First-principles data

* monoclinic P2Se (space group P2_1/m), -0.75% biaxial strain in the (001) plane: rVV10 (remark: without LO-TO splitting) top zone-centre optical mode 439 1/cm
* cubic ZnNaCs2F6 (space group Fm-3m): PBEsol (remark: without LO-TO splitting) top zone-centre optical mode 400 1/cm
* trigonal Bi2CaO6 (space group P-31m): MACE-MPA-0 (machine-learned potential) (remark: without LO-TO splitting) top zone-centre optical mode 567 1/cm
* monoclinic BaGeAs2O8 (space group C2/m): HSE06 (remark: without LO-TO splitting) top zone-centre optical mode 962 1/cm
* trigonal CdSrO2 (space group P3_121): r2SCAN (remark: without LO-TO splitting) top zone-centre optical mode 538 1/cm
* tetragonal Nb4Ta3Zr (space group P4/mmm): PET-OMat-S (machine-learned potential) (remark: without LO-TO splitting) top zone-centre optical mode 186 1/cm
* CaAl2S4 (space group I422): SG4 (remark: without LO-TO splitting) top zone-centre optical mode 508 1/cm
* tetragonal Al2AuAgSe4 (space group I-4): PET-OMat-S (machine-learned potential) (remark: without LO-TO splitting) top zone-centre optical mode 337 1/cm
* zinc aluminate spinel: r2SCAN+D3(BJ)-ATM (remark: without LO-TO splitting) top zone-centre optical mode 786 1/cm [lab value: highest zone-centre phonon = 758 cm⁻¹ (single crystal, Raman)]
* tetragonal MoNb2Zr (space group P4/mmm): HSE06 (remark: without LO-TO splitting) top zone-centre optical mode 233 1/cm
* trigonal AlGaAs2 (space group P3m1), +1% biaxial strain in the (0001) plane: PBEsol (remark: without LO-TO splitting) top zone-centre optical mode 350 1/cm
* triclinic NbAg2AsO6 (space group P-1): PBEsol (remark: without LO-TO splitting) top zone-centre optical mode 873 1/cm